GW (G0W0@PBEsol) predicts that α-quartz silicon dioxide (ε_[0001] = +2.25%, uniaxial) has a calculated smallest direct gap of 9.145 eV. In the lab, unstrained SiO2 (P42/mnm) shows an optical gap of 8.75 eV (single crystal, 290 K, optical absorption threshold). HSE06 gives orthorhombic Ge$_{2}$N$_{2}$O (Cmc2$_{1}$) a calculated smallest direct gap of 4.131 eV. HSEsol gives rutile hafnia (P4$_{2}$/mnm) a calculated smallest direct gap of 5.514 eV. In experiments on HfO2 (phase not stated), the smallest direct gap is 5.9 eV. TASK predicts that tetragonal PbCaSn$_{2}$O$_{6}$ (P4/mmm) has a calculated smallest direct gap of 3.721 eV. PBE0 gives orthorhombic Ba$_{3}$ZrTi$_{2}$O$_{9}$ (Cmm2) a calculated smallest direct gap of 4.708 eV. r2SCAN gives tetragonal KSrI$_{3}$ (P4/mbm) a calculated smallest direct gap of 4.087 eV. mBJ gives Cu2InGaSe4 (I-4) a calculated smallest direct gap of 0.541 eV. PBEsol gives rock-salt barium monoxide (Fm$\bar{3}$m) a calculated smallest direct gap of 1.883 eV. In the lab, it shows a smallest direct gap of 3.98 eV (NaCl type, single crystal, 2 K, direct gap at X point). revPBE gives monoclinic ScInSi$_{2}$O$_{7}$ (C2) (ε_[010] = +2%, uniaxial) a calculated smallest direct gap of 3.523 eV. LDA predicts that trigonal TiSiC$_{2}$ (P3m1) (biaxially strained by +1% in the (0001) plane) has a calculated smallest direct gap of 0.834 eV. PBE0@PBE gives vacancy-ordered double perovskite rubidium hexabromotellurate a calculated smallest direct gap of 3.602 eV. HSE06 predicts that trigonal Cu$_{2}$InAlO$_{4}$ (P$\bar{3}$m1) has a calculated smallest direct gap of 3.348 eV. PBE0 gives monoclinic Hf$_{4}$SSe$_{6}$Te (Pm) (biaxially strained by +2.4% in the (001) plane, cell otherwise fixed) a calculated smallest direct gap of 1.350 eV. HSE06@PBE gives hexagonal Ga$_{3}$PAs$_{2}$ (P6$_{3}$mc) a calculated smallest direct gap of 1.500 eV. PBE0 gives trigonal Sc$_{2}$Ga$_{3}$AlN$_{6}$ (P3m1) a calculated smallest direct gap of 3.881 eV. PBE gives rhombohedral Al$_{2}$InGaO$_{6}$ (R3) (biaxially strained by +1% in the (0001) plane) a calculated smallest direct gap of 2.799 eV. HSE06 predicts that LaTaO4 (P-4m2) (on the lattice of YTaO4) has a calculated smallest direct gap of 3.179 eV. PBE gives an ultrathin sheet of HfSSe a calculated smallest direct gap of 1.630 eV. GLLB-SC gives trigonal ScGe$_{2}$SbSe$_{5}$ (P3m1) a calculated smallest direct gap of 1.092 eV. PBE0 gives orthorhombic Sn$_{2}$GeSiO$_{8}$ (Cmm2) a calculated smallest direct gap of 4.092 eV. PBEsol predicts that rhombohedral Sc$_{2}$In$_{3}$Al$_{2}$N$_{7}$ (R3m) has a calculated smallest direct gap of 1.994 eV. PBE+D3(BJ) gives SnO (Cmc21) (at 0.5 GPa) a calculated smallest direct gap of 1.482 eV. Experiment gives SnO (P4/nmm) at ambient pressure a smallest direct gap of 2.5 eV. GFN1-xTB (tight binding) predicts that trigonal Mo$_{2}$S$_{3}$Se (P$\bar{3}$m1) (biaxially strained by +3% in the (0001) plane, cell otherwise fixed) (remark: doubtful: it relaxed to a cell whose proportions differ from the given one's by over 8%) has a calculated smallest direct gap of 0.804 eV. r2SCAN predicts that Pb3SnHf2O9 (P4/mmm) has a calculated smallest direct gap of 2.999 eV.